First-principles data

DFT (PBEsol) gives Co₄In₄Sn₂BiSb [Pm] a formation energy of 0.01 eV atom⁻¹.
hybrid DFT (HSE06) gives the SrLaCoH₆(110) surface [F4̄3m] (5.1 Å thick layer) (remark: doubtful) an E_vac − E_VBM of 3.04 eV.
DFT-LDA predicts that the ZrCuSi₂(100) surface [P4/nmm] (5.5 Å thick layer) has an electron work function of 4.46 eV.
DFT (r2SCAN) predicts that the CsI₂Br(001) surface [Pnma] (9.7 Å thick layer) has an E_vac − E_VBM of 6.24 eV.
hybrid DFT (HSE06) gives a Hg(Ga) center in 2H-GaAs (sublattice concentration 1/18) a calculated largest energy gap near the Fermi level of 1.038 eV and a calculated HOMO-LUMO energy gap ΔE_HL of 0.000 eV. Measurements on undoped GaAs (zincblende, F-43m) find a band gap of 1.42 eV (300 K, spectroscopic ellipsometry).
hybrid DFT (HSE06) gives Au₂In [I4/mcm] (remark: doubtful: it includes the strain energy of another functional's geometry) a formation energy of -0.14 eV atom⁻¹.
OFR2 predicts that TaNb₃Ir₈ [P1] (remark: doubtful: it includes the strain energy of another functional's geometry) has a TaIr₂–NbIr₂ mixing energy (C2/m endmembers as reference) of 0.119 meV/atom.
DFT (PBEsol) predicts that the Rh₃Co₇(110) surface [Amm2] (7.8 Å thick layer) has a mean density of states in a window of roughly ±0.2 eV centred on E_F of 1.199 states/eV per atom, a spin polarization near the Fermi level of -40.44 % and a highest spin magnetic moment among all atomic sites of 1.998 Bohr magnetons.
DFT (r2SCAN) gives the AgZn₄(001) surface [C2/m] (11.6 Å thick layer) a surface energy σ of 0.93 J/m^2.
SOGGA predicts that Ba₃RuN₃ [P6₃/m] has a mean density of states in a window of roughly ±0.4 eV centred on E_F of 0.740 states/eV per atom.
DFT (PBEsol) gives ScTiNi2Pd4 [P-4m2] a mean density of states in a window of roughly ±0.4 eV centred on E_F of 0.685 states/eV per atom and a ScTiPd₆–ScTiNi₆ mixing energy (P4/mmm endmembers as reference) of 23.16 meV/atom.
DFT (r2SCAN) gives the Zr₂AuC(100) surface [Cmcm] (4.9 Å thick layer) a surface energy σ of 2.27 J/m^2.
vdW-DF-C09 gives Fe2Pt3Ni [P4/mmm] a calculated band gap of 0.00 eV.
MACE-MPA-0 (machine-learned potential) predicts that Cu₆TaVTe₈ [P4̄m2] has an elastic modulus C44 of 21.68 GPa and a Poisson's ratio (Voigt–Reuss–Hill average) of 0.213.
vdW-DF2 gives a neutral In vacancy (8-fold site) in Ca3Zn8In3 [C2/m] (28-atom cell) a mean density of states in a window of roughly ±0.4 eV centred on E_F of 0.469 states/eV per atom.
r2SCAN+rVV10 gives Cr substituting for Al in Co2AlSi2 [P-3m1] (1 in 6) a mean density of states in a window of roughly ±0.4 eV centred on E_F of 0.411 states/eV per atom, a spin polarization near the Fermi level of 15.72 %, a net spin magnetic moment per cell of 3.112 Bohr magnetons and a highest spin magnetic moment among all atomic sites of 2.661 Bohr magnetons.
DFT-LDA predicts that a neutral V(Mo) center (site 4 of 4) in Mo₂SSe₃ [Pmm2] (supercell of 48 atoms) has a calculated largest energy gap near the Fermi level of 0.461 eV and a calculated HOMO-LUMO energy gap ΔE_HL of 0.000 eV.
SevenNet-0 (machine-learned potential) gives a Bi(Fe) center in FeIr₃ [Pm3̄m] (sublattice concentration 1/8) a ΔE_sub of 2.64 eV.
r2SCAN+rVV10 predicts that a Co(Ga) center in orthorhombic LaGaO₃ [Pnma] (sublattice concentration 1/8) (remark: doubtful: the run may have ended in a false, metastable or unconverged electronic or spin state) has a calculated largest energy gap near the Fermi level of 1.161 eV and a calculated HOMO-LUMO energy gap ΔE_HL of 0.968 eV. Experiment gives undoped LaGaO3 (Pnma) a band gap of 4.4 eV.
hybrid DFT (HSE06) gives a neutral Liᵢ center in Rb₂H₂SeO₂Cl₄ [Cmc2₁] (44-atom simulation cell, with respect to the elemental phases) (remark: doubtful: it includes the strain energy of another functional's geometry) a formation enthalpy of -1.73 eV.
DFT (r2SCAN) gives the CoAl₃(0001) surface [P6₃/mmc] (3.7 Å thick layer) a nearest-neighbor distance averaged over all atoms of 2.448 angstrom, a slab thickness between the outermost nuclei of 2.519 angstrom and a smallest interatomic separation of 2.376 angstrom.
r2SCAN+D3(BJ)-ATM gives the (100) surface of BaCaTe4 [P4/nbm] (3.4 Å film) a calculated direct gap E_g,dir of 1.122 eV.
DFT (r2SCAN) predicts that a neutral Mo(Co) center (site 3 of 4) in TaNb₂MoCo₁₂ [I4mm] (32-atom simulation cell, with respect to the elemental phases) has a formation enthalpy of 1.06 eV.
DFT (PBEsol) gives Nb₂W₂CN₃ [P3m1] a K_0 of 369 GPa.